At the PBEsol level, Bi<sub>2</sub>Se<sub>3</sub> [#167] (remark: without LO-TO splitting) shows a highest phonon wavenumber at q = 0 (without LO–TO splitting) of 171 1/cm. In experiments on Bi2Se3 (rhombohedral, R-3m), the highest zone-centre phonon is 174 cm⁻¹ (Raman spectroscopy).
According to r2SCAN, TaIr [#65] (cell parameters taken from VIr) (remark: without LO-TO splitting) has a highest phonon wavenumber at q = 0 (without LO–TO splitting) of 271 1/cm.
According to PET-OMat-S (machine-learned potential), Hf<sub>2</sub>WAu [#123] (remark: without LO-TO splitting) has a highest phonon wavenumber at q = 0 (without LO–TO splitting) of 161 1/cm.
According to PET-OMat-S (machine-learned potential), Ba<sub>2</sub>NiZn [#160] (remark: without LO-TO splitting) has a highest phonon wavenumber at q = 0 (without LO–TO splitting) of 143 1/cm.
According to LDA, cubic CdSe [#216] (under biaxial strain of -3% in the (110) plane) (remark: without LO-TO splitting) has a highest phonon wavenumber at q = 0 (without LO–TO splitting) of 186 1/cm. Measurements on unstrained CdSe (zincblende, F-43m) find a zone-centre TO phonon of 169 cm⁻¹ (300 K).
At the r2SCAN level, CuAu<sub>2</sub>AsSe<sub>4</sub> [#121] (remark: without LO-TO splitting) shows a highest phonon wavenumber at q = 0 (without LO–TO splitting) of 207 1/cm.
According to rVV10, HgP<sub>2</sub> [#194] (remark: without LO-TO splitting) has a highest phonon wavenumber at q = 0 (without LO–TO splitting) of 511 1/cm.
According to r2SCAN, Hf3MoIr2 [Cmmm] (remark: without LO-TO splitting) has a highest phonon wavenumber at q = 0 (without LO–TO splitting) of 208 1/cm.
According to rVV10, Ga<sub>2</sub>TeS [#186] (at 2 gigapascals) (remark: without LO-TO splitting) has a highest phonon wavenumber at q = 0 (without LO–TO splitting) of 299 1/cm.
At the PET-OMat-S (machine-learned potential) level, Ta<sub>2</sub>VMnCo<sub>2</sub> [#12] (remark: without LO-TO splitting) shows a highest phonon wavenumber at q = 0 (without LO–TO splitting) of 340 1/cm.
At the PBEsol level, Sc<sub>2</sub>InS [#166] (remark: without LO-TO splitting) shows a highest phonon wavenumber at q = 0 (without LO–TO splitting) of 370 1/cm.
According to HSE06, BaMgCu<sub>2</sub>P<sub>2</sub> [#164] (remark: without LO-TO splitting) has a highest phonon wavenumber at q = 0 (without LO–TO splitting) of 269 1/cm.
According to rVV10, CuZnSb [#63] (cell parameters taken from CuZnBi) (remark: without LO-TO splitting) has a highest phonon wavenumber at q = 0 (without LO–TO splitting) of 209 1/cm.
According to HSE12s, NiAs-type AlP [P63/mmc] (at 2 GPa) (remark: without LO-TO splitting) has a highest phonon wavenumber at q = 0 (without LO–TO splitting) of 476 1/cm.
At the LDA level, Ag<sub>2</sub>ZnSnS<sub>2</sub>Te<sub>2</sub> [#42] (remark: without LO-TO splitting) shows a highest phonon wavenumber at q = 0 (without LO–TO splitting) of 285 1/cm.
At the EAM (force field) level, FeAu<sub>3</sub> [#139] (remark: without LO-TO splitting) shows a highest phonon wavenumber at q = 0 (without LO–TO splitting) of 179 1/cm.
At the PET-OMAD-S (machine-learned potential) level, Ta<sub>4</sub>NbW<sub>5</sub> [#123] (remark: without LO-TO splitting) shows a highest phonon wavenumber at q = 0 (without LO–TO splitting) of 224 1/cm.
According to MACE-MPA-0 (machine-learned potential), Ta<sub>2</sub>RuNiSn<sub>2</sub> [#122] (remark: without LO-TO splitting) has a highest phonon wavenumber at q = 0 (without LO–TO splitting) of 231 1/cm.
According to r2SCAN, Na<sub>2</sub>AgAuTe<sub>2</sub> [#187] (remark: without LO-TO splitting) has a highest phonon wavenumber at q = 0 (without LO–TO splitting) of 166 1/cm.
According to PBEsol, LiCu<sub>3</sub>TiTe<sub>4</sub> [#215] (remark: without LO-TO splitting) has a highest phonon wavenumber at q = 0 (without LO–TO splitting) of 341 1/cm.
According to HSE06, BaSrPt2As2 [P-3m1] (remark: without LO-TO splitting) has a highest phonon wavenumber at q = 0 (without LO–TO splitting) of 210 1/cm.
According to HSE06, Zn<sub>2</sub>Cd<sub>2</sub>SeTe<sub>3</sub> [#5] (cell parameters taken from Zn<sub>2</sub>Cd<sub>2</sub>STe<sub>3</sub>) (remark: without LO-TO splitting) has a highest phonon wavenumber at q = 0 (without LO–TO splitting) of 208 1/cm.
According to PBEsol, CdZnGe<sub>2</sub>Sb<sub>4</sub> [#82] (remark: without LO-TO splitting) has a highest phonon wavenumber at q = 0 (without LO–TO splitting) of 218 1/cm.
At the N12 level, IrPd [#123] (remark: without LO-TO splitting) shows a highest phonon wavenumber at q = 0 (without LO–TO splitting) of 205 1/cm.
At the MACE-MPA-0 (machine-learned potential) level, InGa<sub>5</sub>NPBi<sub>4</sub> [#25] (cell parameters taken from InGa<sub>5</sub>NPSb<sub>4</sub>) (remark: without LO-TO splitting) shows a highest phonon wavenumber at q = 0 (without LO–TO splitting) of 495 1/cm.
According to r2SCAN, Ga3Al3P2Sb4 [P3m1] (+0.75% uniaxial strain along [11-20]) (remark: without LO-TO splitting) has a highest phonon wavenumber at q = 0 (without LO–TO splitting) of 419 1/cm.
At the r2SCAN level, K2BrI [R-3m] (remark: without LO-TO splitting) shows a highest phonon wavenumber at q = 0 (without LO–TO splitting) of 136 1/cm.
At the PBEsol level, Mg2Sn2P3As [C2] (remark: without LO-TO splitting) shows a highest phonon wavenumber at q = 0 (without LO–TO splitting) of 353 1/cm.
At the HSE06 level, AgNiIn<sub>2</sub>Bi<sub>2</sub> [#22] (remark: without LO-TO splitting) shows a highest phonon wavenumber at q = 0 (without LO–TO splitting) of 146 1/cm.
According to PBEsol, AgHgBi<sub>2</sub>As<sub>2</sub> [#6] (remark: without LO-TO splitting) has a highest phonon wavenumber at q = 0 (without LO–TO splitting) of 150 1/cm.
At the r2SCAN level, PdO<sub>2</sub>F [#20] (remark: without LO-TO splitting) shows a highest phonon wavenumber at q = 0 (without LO–TO splitting) of 1074 1/cm.
At the PBEsol level, AlB2-type HfB<sub>2</sub> [#191] (+1% strain applied along the [1-100] axis) (remark: without LO-TO splitting) shows a highest phonon wavenumber at q = 0 (without LO–TO splitting) of 814 1/cm.